Simulation summary

* AgCuHgGeTe4 (space group I-4): HSE06 V/N 30 A^3/atom
* BaRu2O6 (space group P-31m, #162): r2SCAN V/N 15 A^3/atom
* K2Sr2Si2O7 (space group P-31m, #162): r2SCAN V/N 15 A^3/atom
* AlVMoO7 (space group Pnma, #62): r2SCAN+U V/N 14 A^3/atom; vs measured: volume = 13.99 Å³/atom (293 K, diffraction)